r²SCAN+rVV10 predicts that In₂PTe (P-3m1, No. 164) has a formation energy of -0.35 eV per atom.

r²SCAN+rVV10 gives SnZn₂N₃ (Cmc2₁, No. 36) a density of 6.33 g/cm³, an energy above competing phases of 186 meV/atom, a cohesive energy of 3.45 eV/atom and a states at Fermi level of 0.43 per eV per atom.

r2SCAN gives ZrPd5Si (P4/mmm) a volume of 15.7 Å³ per atom.

r2SCAN gives the (110) surface of Cu2ZnBSe3Br (Pmn21) a surface energy of 0.24 J/m².

r²SCAN+U predicts that WCuBa₂O₆ (C2/m, No. 12) has a volume of 14.0 Å³ per atom. Experiment gives WCuBa2O6 (I4/m) a volume of 13.37 Å³/atom (diffraction).

r2SCAN gives Rb₂GeH₂ (P-1, No. 2) (wavelength: 555, thickness: 200) a least plasma energy over polarisations of 0.97 eV, a ratio of the second-greatest to the greatest of the three principal plasma energies of 0.59, a width of the clear window above the lowest plasmon of 1.84 eV, a reflectance at 555 nm of 7 %, a plasmonic quality −ε1/ε2 at 555 nm of 0.00 and a lightness L* of 32.

r2SCAN gives Sc₃SiN (Pm-3m, No. 221) a ratio of the second-greatest to the greatest of the three principal plasma energies of 1, a share of sunlight that a flat surface absorbs of 52 %, a transmittance of daylight through a film 10 nm thick of 50 %, a plasmonic quality −ε1/ε2 at 633 nm of 0.22, a reflectance at 633 nm of 44 % and a contrast of the reflectance between polarisations at 633 nm of 0 points.

r²SCAN+rVV10 gives HgAg₂Br₄ (Cmmm, No. 65) a magnetic moment of 0.00 μB per atom.

r2SCAN predicts that Sn(BF4)2 (Fm-3m) has a quadrupole splitting of ¹¹⁹Sn of 0.01 mm/s.

HSE06 predicts that HgCaBaSb₂ (Cmc2₁, No. 36) has a calculated band gap of 0.34 eV.

phonons alone in r²SCAN, at 300 K gives AuPdLi₂ (Fm-3m, No. 225) a mean free path of electrons at 300 K in r2SCAN of 26.9 nm.

HSE06 gives GeP (R3m, No. 160) a complexity factor of the holes in HSE06 of 2.6, a hole mass in HSE06, in the lightest direction of 0.13 mₑ, a hole mass in HSE06, in the heaviest direction of 1.35 mₑ, a least vertical distance from the holes' band to the next, near its edge, in HSE06 of 1.24 eV, an assured complexity factor of the holes in HSE06 of 2.6 and an assured density-of-states mass of the holes in HSE06 of 0.62 mₑ.

r²SCAN+rVV10 predicts that the (10-11) surface of HgIn (R-3m) has a surface energy of 0.64 J/m².

optB86b-vdW predicts that GeSe (Pnma) (no spin) has a formation energy of -0.25 eV per atom.

r2SCAN predicts that Ba₃SiO (I4/mcm, No. 140) has a calculated band gap of 0.26 eV. As measured, Ba3SiO (orthorhombic inverse perovskite, Pnma) has a band gap of 0.62 eV (ceramic, 300 K, diffuse reflectance).

r²SCAN+rVV10 predicts that the (11-21) facet of Al₃Y₆LiS₁₄ (P3, No. 143) has a surface energy of 0.87 J/m².

r2SCAN predicts that the (001) facet of Ag₂BaGeS₄ (I-42m, No. 121) has a surface energy of 0.35 J/m².

r²SCANh gives CdP2 (I4122) a calculated band gap of 1.49 eV. As measured, CdP2 (P43212) has a band gap of 2.02 eV (single crystal, 293 K).

PBEsol gives Ir4Ga5P (Pna21) a magnetic moment of 0.00 μB per atom.

r2SCAN predicts that the (100) facet of Hf₃YC₄ (Pm-3m, No. 221) has a surface energy of 1.56 J/m².

r2SCAN gives SmNiB4 (Cmmm) a bulk modulus of 196 GPa.

r2SCAN gives MoLiO₃ (R3c, No. 161) a bulk modulus of 142 GPa.

Boltzmann equation in PET-MAD, on a structure that the potential relaxed and DFT didn't gives GaGe2Si4As (R3m) (temperature: 300) a share of the lattice thermal conductivity that is tunnelling between modes at 300 K by the Boltzmann equation in a learned potential of 0.22 %, a share of the heat-carrying phonons' scattering that is by four-phonon collisions at 300 K by the Boltzmann equation in a learned potential of 9.4 %, a free path beyond which half of the heat is carried at 300 K by the Boltzmann equation in a learned potential of 294.7 nm, a lattice thermal conductivity along a at 300 K by the Boltzmann equation in a learned potential of 59.90 W/(m K), a lattice thermal conductivity along b at 300 K by the Boltzmann equation in a learned potential of 59.90 W/(m K) and a lattice thermal conductivity along c at 300 K by the Boltzmann equation in a learned potential of 32.05 W/(m K).

r2SCAN gives Rb6BaHfNb6O21 (R3) a shear modulus of 39 GPa and a Young's modulus of 105 GPa.

r²SCAN+rVV10 predicts that Ga₇InLi₈Te₁₆ (P1, No. 1) has a density of 4.67 g/cm³, an energy above competing phases of 6 meV/atom and a cohesive energy of 3.12 eV/atom.

r²SCAN+rVV10 predicts that HfCuKTeSe₂ (Cmcm, No. 63) has a magnetic moment of 0.00 μB per atom.

r²SCAN+rVV10 gives BiMgNa (P4/nmm, No. 129) a shear modulus of 16 GPa and a Young's modulus of 40 GPa.

r2SCAN gives Ca₂OBr₂ (Pnma, No. 62) a density of 3.28 g/cm³, an energy above competing phases of 17 meV/atom and a cohesive energy of 4.59 eV/atom.

phonons at Γ and the response to a field (r²SCAN) gives Zn₃Cs₂Se₄ (Ibam, No. 72) (temperature: 900, bands: hse06, carriers: electrons, doping: 19) a static permittivity, as AMSET was given it of 9.5 and a polar phonon's effective energy of 18 meV.

HSE06 gives Ba₂SbF₇ (P2₁/c, No. 14) a calculated band gap of 5.77 eV.

PBEsol predicts that Nb₂C (P-3m1, No. 164) has a formation energy of -0.54 eV per atom. In experiments on Nb2C (phase not stated), the formation enthalpy is -45.4 kcal/mol, or -0.656 eV/atom (298 K).

r2SCAN predicts that Sc4N3 (R-3m) has a volume of 13.4 Å³ per atom.